Simulation summary

We ran PBE on the barium strontium zirconium oxide BaSrZr₂O₆ in No. 25 and found that its calculated band gap is 3.29 eV.

When TaNbSe8 in P422 is calculated with revPBE, the formation energy is -0.45 eV/atom.

When the europium cadmium zinc phosphide EuCdZnP₂ in No. 156 ((11-20) in-plane biaxial strain of +3%) is calculated with PBEsol, the volume is 21.4 Å³/atom.

We ran PET-OMAD-S (machine-learned potential) on the aluminum niobium nitride Al₃Nb₃N₈ in No. 166 and found that its shear modulus (Hill average) is 76.43 GPa, its Young's modulus (Hill average) is 205.1 GPa, its elastic constant C11 is 335.6 GPa, its elastic constant C12 is 220.4 GPa, its elastic constant C13 is 91.54 GPa and its elastic constant C33 is 461.9 GPa.

When the hafnium niobium carbide HfNbC₂ in No. 123 ((001) in-plane biaxial strain of +3%) is calculated with LDA, the density of states within about 0.2 eV of the Fermi level is 0.307 states/eV per atom and the mean Fermi velocity is 6.981 10⁵ m/s.

When intermetallic Cu₂NiSn in No. 59 ((001) in-plane biaxial strain of +4.5%) is calculated with PBEsol (remark: doubtful), the longest distance from Ni to its first shell of neighbours is 2.754 Å.

We ran LDA on Ti6GaBSb in P-6 (at 8 GPa) and found that its volume is 14.4 Å³/atom.

We ran r²SCAN on TiSSe in No. 12 and found that its density of states at the Fermi level is 0.153 states/eV per atom.

We ran PBEsol on RuCo2NiSi8 in C2/m (at 6 GPa) and found that its volume is 12.8 Å³/atom.

We ran PBE on In4P2AsSb in Pmm2 (+2.25% uniaxial strain along [010]) and found that its calculated band gap is 0.00 eV.

When WAs2 in I4/mmm is calculated with r2SCAN+rVV10 (remark: doubtful: it relaxed to a cell whose proportions differ from the given one's by over 8%), the volume is 18.4 Å³/atom.

When the scandium gallium aluminum oxide Sc₂GaAlO₆ in No. 187 is calculated with PBE, the electron effective mass is 0.56 m_e.

When LiBTe₂ in No. 156 is calculated with SevenNet-l3i5 (machine-learned potential) (remark: doubtful: the cell is unstable against strain in DFT), the elastic constant C11 is 34.05 GPa, the elastic constant C12 is 45.38 GPa, the elastic constant C13 is 13.31 GPa, the elastic constant C33 is 48.40 GPa and the elastic constant C44 is 10.43 GPa.

When MoGeSi in No. 107 is calculated with PBEsol, the formation energy is -0.40 eV/atom.

We ran PET-OMat-S (machine-learned potential) on antiperovskite Co₃SnC ((001) in-plane biaxial strain of -2.4%) and found that its energy relative to the unstrained cell is 14.61 meV/atom and its mean in-plane stress, positive in tension is -9.073 GPa.

We ran r²SCAN on the lead zirconium niobium oxide Pb₂ZrNbO₆ in No. 99 ((001) in-plane biaxial strain of +1.2%) and found that its volume is 14.4 Å³/atom.

We ran r²SCAN on the titanium chromium nitride Ti₅Cr₂N₇ in No. 12 (C2/m ordering, 48% unlike pairs) (remark: doubtful: it includes the strain energy of another functional's geometry) and found that its energy relative to the C2/m order with 38% unlike pairs is -5.127 meV/atom.

When the niobium oxide NbO₂ in No. 141 ((110) in-plane biaxial strain of -0.5%) is calculated with PET-OMAD-S (machine-learned potential), the volume is 11.6 Å³/atom. In the lab, unstrained NbO2 (I41/a) shows a volume of 11.72 Å³/atom (diffraction).

We ran LDA (VWN) on the hafnium tin sulfide HfSnS₄ in No. 164 and found that its calculated band gap is 0.72 eV.

When the cadmium zinc tin oxide CdZnSn₄O₁₀ in No. 38 is calculated with PBEsol, the volume is 13.7 Å³/atom.

When Ge2Sc2Te5 in P-3m1 (+1.5% uniaxial strain along [0001]) is calculated with rev-vdW-DF2, the mean transverse strain is -0.257 %.

We ran PBE on the yttrium indium nitride YIn₃N₄ in No. 65 ((100) in-plane biaxial strain of -1.5%) and found that its energy relative to the unstrained cell is 6.511 meV/atom and its mean in-plane stress, positive in tension is -5.082 GPa.

When the tin zinc telluride Sn₄ZnTe₅ in No. 139 is calculated with PBEsol, the formation energy is -0.23 eV/atom.

When Li₂Cd₂NSb in No. 160 is calculated with PBEsol, the density is 5.711 g/cm³, the mean distance to the nearest neighbour is 2.347 Å, the lattice constant a is 4.256 Å, the lattice constant c is 20.82 Å and the mean distance from the Sb site to its 8 nearest neighbours is 2.820 Å.

When ordered In₀.₅Al₀.₅P in No. 115 ((001) in-plane biaxial strain of +1.6%) is calculated with PW91 (remark: without LO-TO splitting), the highest zone-center phonon is 396 cm-1.

When InBN₂ in No. 156 is calculated with PBEsol, the electron effective mass is 0.18 m_e.

When the vanadium molybdenum nitride VMoN₂ in No. 187 (keeping the NbMoN₂ lattice) is calculated with PBE, the mean distance to the nearest neighbour is 2.193 Å and the mean distance from the V site to its 6 nearest neighbours is 2.162 Å.

We ran PBEsol on cubic BaTiO₃ (ε_[001] = +1.5%, uniaxial) and found that its volume is 12.7 Å³/atom. When unstrained BaTiO3 (Pm-3m) is measured, the volume is 12.86 Å³/atom (diffraction).

When the sodium niobium oxide Na₃NbO₈ in No. 121 is calculated with PBEsol, the volume is 12.4 Å³/atom.

We ran PBEsol on L10 TiGa in No. 123 (remark: without LO-TO splitting) and found that its highest zone-center phonon is 273 cm-1.

We ran PBE on the hafnium tantalum carbide Hf₅TaC₄ in No. 164 (keeping the Hf₅VC₄ lattice) and found that its calculated band gap is 0.00 eV.

When ZrSi₃O₈ in No. 42 is calculated with PET-MAD-S 1.6+D3(BJ) (machine-learned potential), the volume is 20.3 Å³/atom.